Simulation summary

Formula	Space group	System	Theory	Remark	Result	expt.
IrZrSi	#62	-	DFT (PBEsol)	-	formation energy per atom -1.17 eV per atom	-
PdV4	#69	-	SevenNet-l3i5 (machine-learned potential)	-	formation energy per atom -0.05 eV per atom	-
Mo8V3Ti	#115	-	PET-OMat-S (machine-learned potential)	without LO-TO splitting	highest-frequency Γ mode without LO–TO splitting 361 cm-1	-
C8O4Te2	#58	-	rVV10	without LO-TO splitting	highest-frequency Γ mode without LO–TO splitting 1736 cm-1	-
Cd6Hg2S7Se	#156	+2% biaxial strain in (11-20), no Poisson relaxation	HSE06 hybrid DFT	-	calculated minimum vertical band gap 1.158 eV; energy relative to the unstrained structure 7.350 meV/atom; average in-plane stress (tensile positive) 2.402 GPa	-
rock-salt YN	#225	uniaxial strain ∥ [001]: -0.75%	r2SCAN meta-GGA	-	calculated band-gap energy 0.53 eV	unstrained YN (Fm-3m): band gap = 1.5 eV
HfSnGe2O8	C2/m	-	MACE-MPA-0 (machine-learned potential)	without LO-TO splitting	highest-frequency Γ mode without LO–TO splitting 760 cm-1	-
ZrHfO4	#129	-	DFT (PBEsol)	-	cell volume per atom 10.7 A^3/atom	-
Al5Sb3Se3	#25	uniaxial strain ∥ [010]: +2.4%	HSE06 hybrid DFT	-	calculated band-gap energy 1.46 eV	-
CuNiSn	P-62m	on the lattice of PdNiSn	r2SCAN+rVV10	-	density of electronic states g(E) within roughly 0.2 eV on either side of the Fermi level 0.516 states/eV per atom	-
RuRbF6	#166	-	DFT (PBEsol)	-	GH 7.75 GPa; Hill-averaged Young's modulus 20.15 GPa; second-order elastic constant C11 31.85 GPa; second-order elastic constant C12 13.47 GPa; second-order elastic constant C13 7.08 GPa; second-order elastic constant C33 32.29 GPa	-
ZnLiNaO2	#156	uniaxial strain ∥ [0001]: -1.2%	DFT (PBEsol)	-	hole effective mass mh* harmonically averaged over directions 0.981 m_0; energy relative to the unstrained structure 0.612 meV/atom; uniaxial stress σ (positive in tension) -1.282 GPa	-
AlW2TiC2	#194	-	SCAN+rVV10	-	density of electronic states g(E) within roughly 0.4 eV on either side of the Fermi level 0.408 states/eV per atom	-
AgLuO2	#194	-	DFT (PBEsol)	-	cell volume per atom 15.4 A^3/atom	-
InAuNi	#74	uniaxial strain ∥ [010]: +0.8%	r2SCAN meta-GGA	-	density of electronic states g(E) within roughly 0.2 eV on either side of the Fermi level 0.433 states/eV per atom; energy relative to the unstrained structure 0.198 meV/atom; uniaxial stress σ (positive in tension) 0.592 GPa	-
Ti4Mn3Pd	P4/mmm	-	SevenNet-l3i5 (machine-learned potential)	-	formation energy per atom -0.41 eV per atom	-
FeAlGe	I4mm	-	DFT (PBEsol)	-	cell volume per atom 12.9 A^3/atom	-
TiNiAl3	P3m1	on the lattice of TiAgAl3	PBEsol+DMFT	-	maximum PM-phase persistent d-shell moment 0.346 Bohr magnetons; highest instantaneous on-site magnetic moment of the d electrons 1.705 Bohr magnetons; m*/m_band 1.263	-
Cu2ZnGeTe4	Ama2	+1.5% uniaxial strain along [010]	DFT (PBEsol)	-	cell volume per atom 26.8 A^3/atom	-
AmO2	#136	-	r2SCAN-L	-	largest atomic spin magnetic moment 5.198 Bohr magnetons; energy relative to the fluorite phase 139.4 meV/atom	-
InAt	#225	-	HLE17	-	calculated minimum vertical band gap 1.857 eV	-
SiSe2	#164	at the lattice parameters of SiS2	N12	doubtful: the gap is so narrow that the bands may be crossed or inverted	calculated minimum vertical band gap 1.293 eV	-
GaAgClBr3	#1	-	HSE06 hybrid DFT	doubtful	hole effective mass mh* harmonically averaged over directions 2.151 m_0	-
SrCsSb	#194	-	HSE12	-	cell volume per atom 39.2 A^3/atom	-
Ti2TaNbCo4Al4	Cm	+3% biaxial strain in the (001) plane, other dimensions held	DFT (PBEsol)	-	density of electronic states g(E) within roughly 0.4 eV on either side of the Fermi level 0.813 states/eV per atom; energy relative to the unstrained structure 27.85 meV/atom; average in-plane stress (tensile positive) 10.39 GPa	-
InB7P6As2	#156	-	r2SCAN meta-GGA	-	formation energy per atom -0.31 eV per atom	-
Ag6TeO6	R-3	-	evGW0@PBEsol	-	calculated band-gap energy 1.17 eV	-
post-perovskite MgGeO3	#63	-	revTPSS	-	calculated minimum vertical band gap 3.136 eV	MgGeO3 (Pbca): optical gap = 5.68 eV (polycrystal, 295 K, diffuse reflectance)
B6As5Sb	#6	-	r2SCAN meta-GGA	-	cell volume per atom 14.4 A^3/atom	-
HfTiZr2Se2Te6	P1	-	HSE06+D3(BJ)	doubtful: it includes the strain energy of another functional's geometry	formation energy per atom -1.07 eV per atom	-
FeCl2F6	#148	at 4.5 GPa	PBEsol+DMFT	-	maximum PM-phase persistent d-shell moment 2.931 Bohr magnetons; highest instantaneous on-site magnetic moment of the d electrons 3.139 Bohr magnetons	-
CsScSe2O8	#164	-	DFT (PBEsol)	without LO-TO splitting	highest-frequency Γ mode without LO–TO splitting 960 cm-1	-